First-principles data

With HSE06, we obtain for the uranium gold carbide UAuC2 (P4/nmm, tetragonal) a calculated Eg of 0.00 eV.
With vdW-DF, we obtain for the chromium indium oxide CrInO4 (P-3m1, trigonal) (lattice fixed to that of MoInO4) (remark: doubtful) an electron effective mass m* of 3.14 mₑ.
Calculations on ordered CoPTe0.625Se0.375 (P1, triclinic) (-3% biaxial strain parallel to (001)) with HSE06 yield a calculated Eg^dir of 1.335 eV and a harmonic average of the effective mass of holes over crystal directions of 0.370 mₑ.
With r²SCAN, we obtain for LaB2C (R-3m) a lowest optical phonon frequency at Γ (imaginary shown as negative) of 126.7 cm-1.
When TaTe2 (C2/m) at ambient pressure is measured, the volume is 26.32 Å³/atom (diffraction). With r2SCAN+D3(BJ), we obtain for 1T'-tantalum(IV) telluride (pressurized to 6 GPa) a volume of 23.8 Å^3/atom.
With HSE06, we obtain for the cesium scandium telluride CsScTe2 (P6_3/mmc, hexagonal) (remark: without LO-TO splitting) a highest phonon wavenumber at q = 0 (without LO–TO splitting) of 249 cm-1.
Calculations on ordered Zn0.4Cd0.6S0.6Te0.4 (R3m, rhombohedral) with r²SCAN yield a crystal density of 5.109 g/cm³, an average nearest-neighbour interatomic distance of 2.510 Å, a length of lattice vector a of 4.210 Å, a unit-cell edge length c of 52.05 Å and an average Zn-site bond length (4 nearest neighbors) of 2.541 Å.
Calculations on the cesium potassium vanadium iodide Cs2KVI6 (Fm-3m, cubic) with r²SCAN yield a total magnetic moment per atom of 0.20 μ_B/atom.
With LAK, we obtain for KBaSb (F-43m) a calculated Eg of 1.66 eV.
Measurements on LiTaO3 (R3c) find a volume of 10.56 Å³/atom (diffraction). Calculations on lithium metatantalate (Cmcm, orthorhombic) with AM05 yield a volume of 14.1 Å^3/atom.
Calculations on Mn14FeAl (Amm2) with GGA-PBEsol (remark: doubtful) yield a total magnetic moment per atom of 0.09 μ_B/atom.
With HSE06, we obtain for the calcium lanthanum bismuth oxide Ca2LaBiO6 (R-3, rhombohedral) (remark: doubtful) an electron effective mass m* of 0.82 mₑ.